* hexagonal B1 C1 Mg1 (11-20) [P-6m2], 7.1 Å thin film: PBEsol electron work function 3.40 eV
* monoclinic LiAg2 intermetallic [P2/m], (001) surface plane, 20.2 Å thin film: PBE+D3 electron work function 3.43 eV
* orthorhombic vanadium boride V3B4 (100) [Immm], 5.9 Å thin film: PBEsol electron work function 4.67 eV
* ScAuGe [P63mc], (11-20) surface, 6.5 Å film: rev-vdW-DF2 (remark: doubtful: the cells may differ in a second way, such as a distortion that only some of them made, so their differences needn't come from the stated change) electron work function 4.60 eV
* monoclinic tin germanide Sn4Ge3 (001) [C2/m], 12.3 Å thin film: PBEsol electron work function 4.14 eV
* monoclinic rhodium silicide RhSi (010) [P21/c], 6.9 Å thin film: SCAN electron work function 4.69 eV
* CdI2-type FeI2, 2D form, 1L: LDA electron work function 5.12 eV
* tetragonal FeRu intermetallic [P4/mmm], (110) surface plane, 7.3 Å thin film: PBEsol (remark: doubtful) electron work function 5.03 eV
* cubic LiRuIn2 intermetallic [Fm-3m], (110) surface plane, 4.5 Å thin film: PBEsol electron work function 3.97 eV
* Hf2Ta3 [C2/m], (110) surface, 8.8 Å film: LDA electron work function 4.25 eV
* cubic manganese germanide MnGe (001) [P213], 7.1 Å thin film: LDA electron work function 4.62 eV
* Nb [Im-3m], (110) surface, 11.7 Å film: r2SCAN electron work function 4.62 eV [experiment: work function 4.63 eV ((110) face)]
* hexagonal molybdenum phosphide MoP (11-20) [P-6m2], 11.2 Å thin film: PBEsol electron work function 4.62 eV
* orthorhombic strontium hafnium telluride SrHfTe6 [Amm2], 2D form, 2 ML: PBE+D3(BJ) (remark: doubtful) electron work function 4.39 eV
* fcc Ti (001), 12.3 Å thin film: r2SCAN electron work function 4.03 eV [experiment: Ti (P63/mmc): work function 4.3 eV (typical literature value)]
* monoclinic Fe2Ni3 intermetallic [C2/m], (100) surface plane, 3.6 Å thin film: PBEsol electron work function 4.74 eV
* TiMoCo [Ima2], (010) surface, 11.7 Å film: r2SCAN electron work function 3.65 eV
* rock salt TiN (001), 8.5 Å thin film: PBE electron work function 2.78 eV [experiment: TiN (Fm-3m): work function 4.6 eV]
* tetragonal manganese antimonide Mn2Sb (100) [P4/nmm], 7.7 Å thin film: PBEsol (remark: not the ground state) electron work function 4.29 eV
* lacunar spinel GaTa4Se8 (001), 15.5 Å thin film: PBE electron work function 4.60 eV
* LaNiBP [P4/nmm], (100) surface, 12.1 Å film: PBEsol electron work function 3.43 eV
* tetragonal cerium iron silicide CeFeSi (100) [P4/nmm], 6.0 Å thin film: PBEsol electron work function 3.24 eV
* GeSSe, As substituting for Se in a sheet, 1 in 12: PBE (remark: doubtful) electron work function 5.81 eV
* SnGe4C [P3m1], (11-20) surface, 5.9 Å film: PBE (remark: doubtful) electron work function 4.34 eV
* monoclinic hafnium zirconium silicide HfZrSi2 (010) [P21/m], 7.6 Å thin film: PBE electron work function 3.55 eV
* orthorhombic aluminum scandium nitride AlSc2N3 (001) [Immm], 4.6 Å thin film: PBE electron work function 3.21 eV
* θ-TaN (11-20) [P-6m2], 5.9 Å thin film: optB86b-vdW electron work function 4.59 eV [experiment: TaN (phase not stated): work function 4.3 eV (film, approximate, gate metal)]
* monoclinic FeCo4 intermetallic [C2/m], (100) surface plane, 10.7 Å thin film: PBEsol electron work function 4.73 eV
* Sn2Ge2S4Te3Se, sheet: revPBE+D3 (remark: doubtful) electron work function 5.13 eV
* trigonal Hf1 Se1 Te1 [P3m1], 2D form, 3 ML: r2SCAN+rVV10 (remark: doubtful) electron work function 4.92 eV
* AlB2-type TiB2 (11-20) [P6/mmm], 10.6 Å thin film: LDA electron work function 4.79 eV [experiment: TiB2 (P6/mmm): work function 3.95 eV (probably effective work function, thermionic emission)]
* hexagonal tantalum phosphide TaP (11-20) [P-6m2], 11.6 Å thin film: LDA electron work function 4.47 eV